PET-OMAD-S (machine-learned potential) predicts that tetragonal Na4IrO4 (I4/m) (pressure: 15 GPa) (remark: without LO-TO splitting) has a highest-frequency Γ mode without LO–TO splitting of 768 cm^-1.
SevenNet-0 (machine-learned potential) predicts that cubic GeCo (Pm-3m) (remark: without LO-TO splitting) has a highest-frequency Γ mode without LO–TO splitting of 132 cm^-1.
r2SCAN+rVV10 gives wurtzite GaAs (P63mc) (remark: without LO-TO splitting) a highest-frequency Γ mode without LO–TO splitting of 269 cm^-1. Experimentally, GaAs (P63mc) has a highest zone-centre phonon of 267 cm⁻¹ (nanostructure, Raman scattering at room temperature).
SevenNet-l3i5 (machine-learned potential) gives tetragonal HfVO4 (P-4m2) (remark: without LO-TO splitting) a highest-frequency Γ mode without LO–TO splitting of 644 cm^-1.
GFN1-xTB (tight binding) predicts that In6PAs5 (P3m1) (-1.2% biaxial strain in the (0001) plane) (remark: without LO-TO splitting) has a highest-frequency Γ mode without LO–TO splitting of 340 cm^-1.
MACE-MPA-0 (machine-learned potential) gives Ti7NiSi8 (Cm) (remark: without LO-TO splitting) a highest-frequency Γ mode without LO–TO splitting of 414 cm^-1.
PBEsol predicts that monoclinic Sc2BAl3N6 (Cm) (remark: without LO-TO splitting) has a highest-frequency Γ mode without LO–TO splitting of 962 cm^-1.
rVV10 gives tetragonal BaSnBr4 (P4/nmm) (remark: without LO-TO splitting) a highest-frequency Γ mode without LO–TO splitting of 178 cm^-1.
rigid-ion Morse (force field) predicts that rhombohedral BaAl2TiO6 (R32) (remark: without LO-TO splitting) has a highest-frequency Γ mode without LO–TO splitting of 847 cm^-1.
PBE gives hexagonal V2SiN2S2 (P-6m2) (-0.8% isotropic strain within the (0001) plane) (remark: without LO-TO splitting) a highest-frequency Γ mode without LO–TO splitting of 920 cm^-1.
PBEsol predicts that orthorhombic PbZrO3 (Amm2) (-3% isotropic strain within the (100) plane) (remark: without LO-TO splitting) has a highest-frequency Γ mode without LO–TO splitting of 635 cm^-1.
PET-MAD-S 1.6 (machine-learned potential) gives trigonal Al3P2As (P3m1) (+2.25% isotropic strain within the (10-10) plane) (remark: without LO-TO splitting) a highest-frequency Γ mode without LO–TO splitting of 421 cm^-1.
SevenNet-l3i5 (machine-learned potential) gives monoclinic MoWO4 (Pc) (remark: doubtful: it relaxed to a cell whose proportions differ from the given one's by over 8%; without LO-TO splitting) a highest-frequency Γ mode without LO–TO splitting of 660 cm^-1.
PET-OMat-S (machine-learned potential) gives orthorhombic ZrGe2SiO8 (Cmm2) (remark: without LO-TO splitting) a highest-frequency Γ mode without LO–TO splitting of 822 cm^-1.
GFN1-xTB (tight binding) gives cubic In4AsN3 (P-43m) (+0.75% strain applied along the [111] axis) (remark: without LO-TO splitting) a highest-frequency Γ mode without LO–TO splitting of 413 cm^-1.
PBEsol predicts that hexagonal MoAg (P-6m2) (remark: without LO-TO splitting) has a highest-frequency Γ mode without LO–TO splitting of 202 cm^-1.